Computed values

crystal & symmetry & case & functional & remark & result & experimental value \\
\hline
SnSi$_2$N$_2$ & Cmc2$_1$, orthorhombic & - & DFT-HSE06 & - & calculated least direct gap 2.13 eV & - \\
ZnGa2SnAs4 & I-4 & temperature: 300 & Boltzmann equation in r2SCAN+rVV10 & - & mean lattice thermal conductivity in r2SCAN with dispersion forces at 300 K 22.5 W/(m K); lattice thermal conductivity in its worst direction at 300 K by the Boltzmann equation in r2SCAN 21.21 W/(m K); ratio of the best direction's lattice thermal conductivity to the worst's at 300 K by the Boltzmann equation in r2SCAN 1.09; mean width of the phonons, as a share of their frequency, at 300 K by the Boltzmann equation in r2SCAN 0.73 %; share of the lattice thermal conductivity that is tunnelling between modes at 300 K by the Boltzmann equation in r2SCAN 0.63 % & - \\
Nb5SiSb2 & I4/mcm & - & r2SCAN+rVV10 & - & density 8.55 g/cm³; energy above competing phases 43 meV/atom; cohesive energy 6.01 eV/atom; states at Fermi level 0.53 per eV per atom & - \\
bismuth orthotantalate (BiTaO$_4$) & P-1, triclinic & (1-10) facet & DFT-r2SCAN & - & surface energy 0.79 J/m2 & - \\
CuPS & Pnma, orthorhombic & - & DFT-r2SCAN & - & net magnetic moment 0.00 μB/atom & - \\
Tl5AgS8 & P-4 & - & r2SCAN+rVV10 & - & density 6.31 g/cm³; cohesive energy 2.99 eV/atom & - \\
RbTe$_2$O$_6$ & R-3m, rhombohedral & - & r2SCAN, of the electrons alone, at long wavelengths & - & birefringence 0.371; refractive index 2.340 & - \\
wolframite-type magnesium wolframate & - & - & r2SCAN+U & - & bulk modulus 150 GPa & bulk modulus 160 GPa (wolframite, powder, high-pressure x-ray diffraction) \\
PbLa$_2$S$_4$ & I-42d, tetragonal & - & DFT-r2SCAN & - & formation energy -1.97 eV/atom & - \\
InSbTe$_3$ & R3m, rhombohedral & - & r2SCAN+rVV10 & - & volume 32.1 Å³/atom & - \\
half-Heusler LiInGe & - & - & DFT-r2SCAN & - & density 5.12 g/cm³; energy above competing phases -74 meV/atom; cohesive energy 2.95 eV/atom; states at Fermi level 0.00 per eV per atom & - \\
Nb$_2$MoSe & P4/nmm, tetragonal & spin-orbit: if heavy & linear response in r2SCAN & - & electron-phonon coupling λ in r2SCAN, with any correction for spin-orbit coupling 0.84 & - \\
Mn$_2$Al$_3$Ge & C2, monoclinic & no spin & DFT-r2SCAN & - & density 5.65 g/cm³; cohesive energy 3.55 eV/atom; states at Fermi level 1.287 per eV per atom & - \\
ordered Mg$_2$W$_{1.5}$Mo$_{1.5}$O$_8$ & P3m1, trigonal & - & DFT-r2SCAN & - & bulk modulus 183 GPa & - \\
Cu3FeTa3O12 & R-3 & - & r2SCAN+U & - & formation energy -2.24 eV/atom & - \\
Tl$_2$Ca$_2$Pb$_2$Mg$_3$Ge$_4$S$_{16}$ & I-42d, tetragonal & - & DFT-HSE06 & - & formation energy -0.95 eV/atom & - \\
LuV(BO$_3$)$_2$ & R-3, rhombohedral & temperature: 300 & Boltzmann equation in the hybrid HSE06 & - & mean width of the phonons, as a share of their frequency, at 300 K by the Boltzmann equation in HSE06 1.27 %; share of the lattice thermal conductivity that is tunnelling between modes at 300 K by the Boltzmann equation in HSE06 2.70 % & - \\
AuSi2P3 & Cmc21 & - & HSEsol & without LO-TO splitting & highest zone-center phonon frequency 545 cm-1 & - \\
BiSbS$_3$ & Pnma, orthorhombic & carriers: electrons & DFT-HSE06 & - & least vertical distance from the electrons' band to the next, near its edge, in HSE06 0.49 eV; least vertical distance from the electrons' band to the next, near its edge, in HSE06, up to 5 eV 0.49 eV; mean electron mass within the layers in HSE06 0.79 mₑ & - \\
Be3N2 & P63/mmc & - & r2SCAN+rVV10 & - & shear modulus 190 GPa; Young's modulus 445 GPa & - \\
AlSiP$_3$ & Pnma, orthorhombic & - & DFT-HSE06 & - & calculated least direct gap 1.30 eV & - \\
Pd2I3Br & P21 & - & DFT-r2SCAN & - & shear modulus 5 GPa; Young's modulus 13 GPa & - \\
cubic nickel diphosphide(201) & Pa-3, cubic & no spin & DFT-r2SCAN & - & surface energy 1.50 J/m2 & - \\
K$_4$BaZn$_6$P$_6$ & P312, trigonal & - & r2SCAN, averaged at 300 K, over all directions & - & mean hole mass 0.46 mₑ & - \\
ZnGe$_4$Te$_5$ & P3m1, trigonal & - & DD-RSH-CAM with spin-orbit coupling & - & calculated excess of the least direct gap over the band gap by DD-RSH-CAM 0.14 eV & - \\
AgIn$_2$ & Cmce, orthorhombic & no spin & DFT-r2SCAN & - & density 8.04 g/cm³; cohesive energy 2.61 eV/atom; states at Fermi level 0.341 per eV per atom & - \\
NaCu$_2$ & Fd-3m, cubic & - & DFT-r2SCAN & - & redness a* less yellowness b* -3.0 & - \\
Ta3Rh3Sb4 & I-43d & - & DFT-r2SCAN & - & density 11.70 g/cm³; energy above competing phases 301 meV/atom; cohesive energy 5.25 eV/atom & - \\
antimony monophosphide (SbP) & Cmc2$_1$, orthorhombic & - & r2SCAN+D4 & - & formation energy 0.09 eV/atom & - \\
ordered In$_{0.5}$Ga$_{0.5}$As & I-42d, tetragonal & - & DFT-HSE06 & - & calculated least direct gap 0.76 eV; density 5.44 g/cm³; energy above competing phases 9 meV/atom & In0.5Ga0.5As (alloy, F-43m): band gap 0.72 eV (polycrystal, 300 K, direct, n = 5e16 to 2.5e18 cm-3, photoconductivity) \\
MnFe$_2$O$_5$ & Cc, monoclinic & - & PBEsol+DMFT at 600 K with no U on the anions, paramagnetic, at long wavelengths & - & long-wave refractive index by DMFT 2.62 & - \\
KMgPO4 & Pna21 & (100) surface & DFT-r2SCAN & - & surface energy 0.50 J/m2 & - \\